First-principles data

PtPdGeSi (space group Pmn21), -1% uniaxial strain along [001] by PBE -> lattice constant a 3.628 Å, lattice constant b 5.756 Å, lattice constant c 6.094 Å, volumetric mass density 10.50 g/cm³, mean NN distance 2.492 Å, smallest first-neighbour distance of silicon 2.439 Å
CdHgZnTe$_{3}$ (space group No. 156) by PBE -> lattice constant a 4.587 Å, lattice constant c 11.26 Å, volumetric mass density 6.163 g/cm³, mean NN distance 2.774 Å, smallest first-neighbour distance of tellurium 2.675 Å, longest Te–neighbour distance in the first coordination sphere 2.866 Å
TiCoGe (space group P-62m) by PBEsol -> lattice constant a 6.088 Å, lattice constant c 3.719 Å, volumetric mass density 7.488 g/cm³, mean NN distance 2.438 Å; vs experiment: a = 6.222, c = 3.727 Å (Fe2P type, hexagonal, X-ray diffraction)
Nb6AsP5 (space group C2) by PBE -> lattice constant a 4.762 Å, lattice constant b 11.47 Å, lattice constant c 7.515 Å, volumetric mass density 6.704 g/cm³, mean NN distance 2.537 Å, angle between the a and c axes of the conventional cell 108.2 °
NaAlAsI (space group Fmmm), +1% biaxial strain in the (010) plane by PBE -> lattice constant a 6.981 Å, lattice constant b 11.04 Å, lattice constant c 11.83 Å, volumetric mass density 3.667 g/cm³, mean NN distance 2.778 Å, smallest first-neighbour distance of sodium 3.395 Å
Sr2HfRuO6 (space group I4/m) by PBE -> lattice constant a 5.685 Å, lattice constant c 8.131 Å, volumetric mass density 6.960 g/cm³, mean NN distance 2.138 Å
2H-gallium monophosphide by PBEsol -> lattice constant a 3.831 Å, lattice constant c 6.314 Å, volumetric mass density 4.167 g/cm³, mean NN distance 2.351 Å, shortest Ga–X distance (X any atom) 2.351 Å; vs experiment: GaP (P63mc): a = 3.842, c = 6.335 Å (nanostructure, synchrotron X-ray diffraction); GaP (cubic -43m, F-43m): density = 4130 kg/m³, or 4.13 g/cm³
VPt2Se4Te2 (space group P-3m1) by PBE+D3(BJ) -> lattice constant a 3.810 Å, lattice constant c 15.47 Å, volumetric mass density 8.642 g/cm³, mean NN distance 2.581 Å, smallest first-neighbour distance of selenium 2.567 Å, longest Se–neighbour distance in the first coordination sphere 2.574 Å